YPo (space group Fm-3m) was studied in GGA-PBEsol, where its atomic volume equals 30.6 Å^3/atom. Measurements on it find a volume of 30.53 Å³/atom (diffraction).
Within r2SCAN+D3(BJ), a two-dimensional crystal of rhombohedral Hf3S2SeTe3 (space group R3) (1 ML) is found to have an E_vac − E_CBM of 4.65 eV.